Simulation summary

* wurtzite indium(III) arsenide, ε_biax = -1.5% in the (0001) plane: revPBE volume per atom 29 Å³ per atom [experimental value: unstrained InAs (F-43m): volume = 27.79 Å³/atom (diffraction)]
* BeCd₃O₄ (#156): MACE-MPA-0+D3(BJ) (machine-learned potential) min. optical phonon freq. at Γ (imag. as negative) -226.9 1/cm
* Ag₅CuSn₂ (#6): PBEsol volume per atom 17 Å³ per atom
* TiNbCSn (#156), P = 0.5 GPa: PBE average band velocity magnitude at E_F 2.620 10⁵ m/s